DFT results

Formula, Space group, Functional, Mean atomic volume [Å^3/atom], experiment
SnS, P3m1, r2SCAN+rVV10, 27.7, SnS (Pnma): volume 24.19 Å³/atom (diffraction)
Y₃SbTe₂, Immm, HSE06, 29.2, -